First-principles data

According to r2SCAN with the gap of HSE06, with independent particles, monoclinic YBi₁₅O₂₄ (No. 6) has a film extinction coefficient at 633 nm of 0.00 and a Re(ñ) of the film at 633 nm of 2.44.
According to HSE06, monoclinic Rb₄KTlCd₂Ga₂Se₈ (No. 4) has a volume of 33.0 Å^3/atom.
According to PBEsol, triclinic CsAlSi₇Te₁₂ (No. 1) has a volume of 44.0 Å^3/atom.
At the Boltzmann transport at a constant relaxation time (r2SCAN's bands fitted to HSE06's, with spin-orbit coupling) level, tetragonal Zn₂TiGeN₄ (No. 82) (temperature: 600, bands: hse06, doping: 21) shows a Seebeck coefficient at 600 K and an electron concentration of 10²¹ cm⁻³ in the constant relaxation time approximation of -97 uV/K, an electron transport effective mass at 600 K and a carrier density of 10²¹ cm⁻³ of 1.11 m_0, a Nv*K* (n-type, n = 10²¹ cm⁻³, T = 600 K) of 1.9, an n-type PF_max (600 K, τ = 10 fs) of 25.0 μW/(cm K²), an n-type PF_max (best axis, 600 K, τ = 10 fs) of 27.4 μW/(cm K²) and a thermoelectric power factor (PF) anisotropy ratio, best/worst axis, with electron doping optimized for the best axis (T = 600 K) of 1.2.
At the r²SCAN level, NiVTeBr2 (P-3m1) (remark: the magnetic order is undecided) shows a largest local moment of 2.56 μB, a magnetization of 0.00 T, a Fermi-level spin polarization magnitude of 0.00 % and an energy change from FM to the most stable non-FM ordering of -18 meV per magnetic atom.
At the HSE06 level, layered perovskite calcium pyroniobate (No. 4) shows a formation energy from the elements of -3.03 eV atom⁻¹. In experiments on it, the formation enthalpy is -3.153 eV/atom (298.15 K).
According to r2SCAN+rVV10, monoclinic Rb₇NbBi₂Sb₂ (No. 4) has a calculated energy gap of 1.07 eV.
According to r2SCAN+rVV10, from the Fermi surface, half-Heusler TiNiSb has a directionally averaged Drude plasma energy of 2.41 eV.
According to r²SCAN, Re2Fe3Si8 (I41/a) has a shear modulus of elasticity of 139 GPa and a Young's modulus of 344 GPa.
At the r²SCAN level, tetragonal Nb₃TcSi₈ (No. 139) shows a volume of 14.1 Å^3/atom.
According to r²SCAN, orthorhombic Ba₆Hf₅TaO₁₇N (No. 47) has a volume of 14.4 Å^3/atom.
At the HSE06 level, cubic Cs₂WO₃(TeO₃) (No. 198) shows a net magnetic moment μ of 0.00 μ_B/atom.
At the r²SCAN level, the (011) surface of TiTaO4 (P21/c) shows a γ_surf of 0.85 J/m^2.
According to r2SCAN+rVV10, monoclinic Hg₂TeF₅ (No. 5) has a formation energy from the elements of -1.75 eV atom⁻¹.
At the isotropic Eliashberg theory in r2SCAN level, orthorhombic Ti₃C₂N (No. 71) shows a superconducting Tc within the isotropic approximation to Eliashberg theory of 0.5 K.
According to HSE06 with spin-orbit coupling, trigonal TiNb₂C₃ (No. 164) has a HSE06 band gap including spin–orbit coupling of 0.00 eV.
At the r²SCAN level, hexagonal lutetium monosulfide (No. 187) shows a root-mean-square Fermi speed ⟨v_F²⟩^(1/2) of 5.28 10⁵ m/s, a plasma frequency for light polarized along a of 2.92 eV, a ħω_p,b of 2.92 eV and a plasma energy along the c direction of 3.19 eV.
At the Boltzmann equation in PET-MAD, on a structure that the potential relaxed and DFT didn't level, Li2Mg2GeSe (R-3m) (temperature: 300) shows a coherence (tunnelling) conductivity normalised to total κL at room temperature (BTE, MLIP force constants) of 4.64 %, a four-phonon scattering fraction for heat-carrying phonons at room temperature (BTE, MLIP) of 6.1 %, a mean free path above which phonons carry half of the heat at room temperature (Boltzmann transport, machine-learned potential) of 24.2 nm, a BTE-calculated a-axis lattice thermal conductivity κL at room temperature using a machine learning potential (MLP) of 4.69 W/(m·K), a BTE-calculated LTC along the b axis at room temperature using a machine-learning force field (MLFF) of 4.69 W/(m·K) and a lattice thermal conductivity κL in the c direction at room temperature from the phonon BTE with a machine learning interatomic potential of 4.33 W/(m·K).
According to r²SCAN, tetragonal ZnGa₂SiN₄ (No. 121) has an ε∞ (r2SCAN) of 5.12.
At the vdW-DF-cx level, tetragonal rhodium monotelluride (No. 129) shows a volume of 22.7 Å^3/atom. In the lab, RhTe (P63/mmc) shows a volume of 19.51 Å³/atom (diffraction).
At the r²SCAN level, tetragonal ZnGa₅Ge₂N₈ (No. 111) shows a net magnetic moment μ of 0.00 μ_B/atom.
According to r²SCAN, a (001) slab of tetragonal NiPt₄S₅ (No. 131) (treated as non-magnetic) has a γ_surf of 0.88 J/m^2.
According to r2SCAN+rVV10, a (001) slab of monoclinic Ga₃OCl₅ (No. 14) has a γ_surf of 0.13 J/m^2.
At the Meep, on r2SCAN+rVV10 with the gap of G0W0@r2SCAN level, TaSbO4 (Pna21) (gap: G0W0, wavelength: 193, period: 100, width: 30, height: 150) shows an extinction ratio of the wire-grid polariser at a wavelength of 193 nm of 36.7 dB and a wire grid polarizer transmission (193 nm) of 20 %.
According to r²SCAN, LiHf6N8 (Fm-3m) has a formation energy from the elements of -1.68 eV atom⁻¹.
At the r²SCAN level, tetragonal Ti₄NbN₅ (No. 87) (spin-orbit: if heavy) shows an electron-phonon-coupling-weighted log-average phonon energy of 28.1 meV, an intrinsic London penetration depth from r²SCAN, with any correction for spin-orbit coupling of 41 nm, a ξ_clean (r²SCAN, incl. spin-orbit coupling correction, if any) of 35 nm, a r2SCAN pairing gap variation over the Fermi surface, with spin-orbit correction if any of 75 % and a r2SCAN λ⟨ω²⟩ with spin-orbit correction where applied of 1100 meV².
At the r2SCAN+U level, orthorhombic Nb₅V₄O₁₂ (No. 31) shows a formation energy from the elements of -2.49 eV atom⁻¹.
According to Eliashberg theory (on r2SCAN's linear response, with PBEsol's spin-orbit correction), cubic Nb₁₂CdSb₃ (No. 202) (spin-orbit: if heavy) has a Tc from the isotropic Eliashberg equations using r2SCAN with any SOC correction applied of 24.6 K, a superconducting transition temperature from anisotropic Eliashberg theory in r2SCAN, including any correction for spin-orbit coupling of 24.8 K, a r2SCAN electron-phonon coupling constant λ including any spin-orbit correction of 1.75, an α²F-weighted log-average phonon energy from r2SCAN, including any correction for SOC of 15.8 meV, a Sommerfeld constant from r2SCAN with any spin-orbit coupling correction included of 175.49 mJ/(mol K²) and an intrinsic London penetration depth from r²SCAN, with any correction for spin-orbit coupling of 132 nm.
At the HSE06+D3 level, orthorhombic SmInS₃ (No. 62) (remark: 4f levels left out) shows a calculated smallest valence-to-conduction band separation at the same k-point of 2.27 eV.
At the r2SCAN, at 300 K with vibrations level, AlB2-type yttrium diboride (No. 191) shows an equilibrium volume at room temperature (r2SCAN + phonons) of 12.28 Å^3/atom. Measurements on YB2 (P6/mmm) find a volume of 11.98 Å³/atom (diffraction).
According to r2SCAN+U, cubic Zn₂W₃O₈ (No. 198) has a shear modulus of elasticity of 64 GPa and a Young's modulus of 169 GPa.
At the Boltzmann equation in r2SCAN level, zinc-blende GaN (F-43m) (temperature: 400) shows a r2SCAN BTE lattice thermal conductivity at 400 K, averaged over x, y and z of 162.37 W/(m·K), a lowest directional κL at 400 K (r2SCAN, phonon BTE) of 162.37 W/(m·K), a κL anisotropy (max/min) at 400 K from the r²SCAN phonon BTE of 1.00, a mean ratio of phonon line width to phonon frequency at 400 K (DFT-BTE, r2SCAN) of 0.20 % and a ratio of coherence conductivity κc to total lattice thermal conductivity κL at 400 K (BTE with the r2SCAN functional) of 1.00 %.